DFT results

According to r2SCAN, LaIr$_3$B$_2$ (P6/mmm) has a volume per atom of 13.9 A^3/atom. When it is measured, the volume is 13.82 Å³/atom (diffraction). According to HSE06+D3, SrAl$_2$Te$_4$ (I422) has a volume per atom of 30.9 A^3/atom. At the r2SCAN level, ScS (P63/mmc) shows a volume per atom of 17.8 A^3/atom. Measurements on ScS (Fm-3m) find a volume of 17.23 Å³/atom (diffraction). At the r2SCAN level, Zr$_7$Pd$_3$ (P4/mmm) shows a volume per atom of 20.3 A^3/atom. According to r²SCAN+rVV10, Ga$_2$Se$_5$ (C2/m) has a volume per atom of 24.9 A^3/atom. According to r2SCAN, Li$_2$SrSnSe$_4$ (I$\bar{4}$2m) has a volume per atom of 25.7 A^3/atom. According to r2SCAN, Ho$_2$MgSi$_2$ (P4/mbm) has a volume per atom of 21.2 A^3/atom. At the r2SCAN level, RuTa$_3$S$_8$ (Imm2) shows a volume per atom of 19.9 A^3/atom.